Calculated properties

compound & symmetry & system & theory & remark & result & expt. \\
\hline
bcc Na & - & biaxial ε$_∥$ = -0.75%, (111) plane & HISS & - & density of states within about 0.2 eV of the Fermi level 0.413 states/eV per atom; mean Fermi velocity 12.05 10⁵ m/s & - \\
Ti$_2$Ru$_3$ & I4/mmm, No. 139 & - & PET-OMat-S (machine-learned potential) & - & bulk modulus 213 GPa & - \\
CrCuSe4 & P2/m & on the lattice of CrAuSe4 & DFT-HSE06 & - & calculated band gap 0.26 eV & - \\
Mg$_3$CdSe$_4$ & Cmmm, No. 65 & in the Mg$_3$ZnSe$_4$ lattice & DFT-HSE06 & - & mean distance to the nearest neighbour 2.690 Å; mean distance from the Cd site to its 6 nearest neighbours 2.759 Å & - \\
ZrTiSb$_2$ & R$\bar{3}$m, No. 166 & - & PET-OMat-S (machine-learned potential) & without LO-TO splitting & highest zone-center phonon frequency 212 cm-1 & - \\
CaAlF$_6$ & Fm$\bar{3}$m, No. 225 & +0.75% [111] uniaxial strain & DFT-r2SCAN & - & volume 16.4 Å³/atom & - \\
InAl$_4$P$_4$As & R3m, No. 160 & - & vdW-DF-C09 & - & hole mass (harmonic mean over directions) 0.334 m_e & - \\
InAl$_5$P$_4$As$_2$ & P3m1, No. 156 & - & DFT-r2SCAN & - & volume 22.1 Å³/atom & - \\
MgLa$_2$TiO$_6$ & C2/m, No. 12 & uniaxial [001] strain of +2.4%, laterally clamped & DFT-r2SCAN & - & mean distance to the nearest neighbour 2.068 Å; shortest distance from Ti to its first shell of neighbours 1.967 Å; longest distance from Ti to its first shell of neighbours 1.971 Å & - \\
HfTaN & Cmmm, No. 65 & - & DFT-PBEsol & - & formation energy -1.13 eV/atom & - \\
Ge$_2$N$_2$O & Cmc2$_1$, No. 36 & -2% [010] uniaxial strain & BLYP & - & volume 14.6 Å³/atom & unstrained Ge2N2O (Cmc21): volume 13.68 Å³/atom (diffraction) \\
Nb$_3$Se$_2$Te$_4$ & P3m1, No. 156 & - & rVV10 & without LO-TO splitting & highest zone-center phonon frequency 258 cm-1 & - \\
AgRhTe2 & R-3m & - & MACE-MPA-0 (machine-learned potential) & without LO-TO splitting & highest zone-center phonon frequency 221 cm-1 & - \\
TiVS$_4$ & P2/m, No. 10 & - & BEEF-vdW & doubtful: it relaxed to a cell whose proportions differ from the given one's by over 8% & volume 20.0 Å³/atom & - \\
Ra$_2$AsI & R$\bar{3}$m, No. 166 & - & rev-vdW-DF2 & doubtful & hole mass (harmonic mean over directions) 1.176 m_e & - \\
ZrHfSe$_4$ & C2/m, No. 12 & - & HISS & - & calculated band gap 1.36 eV & - \\
W$_2$NbC$_2$Si & Amm2, No. 38 & - & DFT-HSE06 & doubtful: it includes the strain energy of another functional's geometry & formation energy -0.09 eV/atom & - \\
CsKLiInCl$_6$ & P3m1, No. 156 & - & DFT (LDA) & - & mean electronic relative permittivity 2.878; long-wavelength refractive index (mean over directions) 1.696; birefringence (extraordinary less ordinary index) 0.006 & - \\
Sc$_2$Ge$_2$Se$_7$ & C2/m, No. 12 & - & rSCAN & - & density of states within about 0.4 eV of the Fermi level 0.194 states/eV per atom & - \\
MgZn$_4$S$_3$Te$_2$ & Imm2, No. 44 & uniaxial [100] strain of +2%, laterally clamped & DFT-r2SCAN & - & mean distance to the nearest neighbour 2.451 Å; shortest distance from Te to its first shell of neighbours 2.607 Å; longest distance from Te to its first shell of neighbours 2.751 Å & - \\
Ag$_5$Cu & Pmmm, No. 47 & - & DFT-PBEsol & - & formation energy 0.05 eV/atom & - \\
Ti2WSi6 & C222 & - & PET-OMAD-S (machine-learned potential) & - & formation energy -0.59 eV/atom & - \\
AlGaP2O8 & C2 & - & PET-OMAD-S (machine-learned potential) & - & energy of mixing from GaPO4 and AlPO4 in the C2221 structure 0.826 meV/atom & - \\
MgHfRh4Zn2 & P4/mmm & - & DFT-HSE06 & - & density of states within about 0.2 eV of the Fermi level 0.278 states/eV per atom & - \\
CsNaPH & P3m1, No. 156 & - & RPA@r2SCAN & - & formation energy -0.44 eV/atom & - \\
Lu$_3$YO & Pm$\bar{3}$m, No. 221 & at a pressure of 0.5 GPa & optB88-vdW & - & density of states within about 0.2 eV of the Fermi level 1.170 states/eV per atom & - \\
Cs$_2$AuF & R$\bar{3}$m, No. 166 & - & DD-RSH-CAM+SOC & - & calculated smallest direct gap 4.070 eV & - \\
SrZn$_2$Ag$_3$ & P6/mmm, No. 191 & - & TM & doubtful: it includes the strain energy of another functional's geometry & formation energy -0.16 eV/atom & - \\
NiPd$_2$Zn & Fm$\bar{3}$m, No. 225 & - & LAK & - & density of states within about 0.2 eV of the Fermi level 0.863 states/eV per atom; mean Fermi velocity 2.294 10⁵ m/s; spin polarisation near the Fermi level -80.97 %; largest spin moment on one atom 0.958 μB & - \\
BaRhIrAl2 & I-4m2 & on the lattice of BaRhIrSn2 & r2SCAN+rVV10+SOC & - & density of states within about 0.2 eV of the Fermi level 0.313 states/eV per atom & - \\
SiN & Pnnm, No. 58 & - & vdW-DF2 & - & calculated band gap 2.05 eV & - \\
W3S8O & Cmmm & at 4 GPa & AM05 & - & calculated band gap 0.00 eV & - \\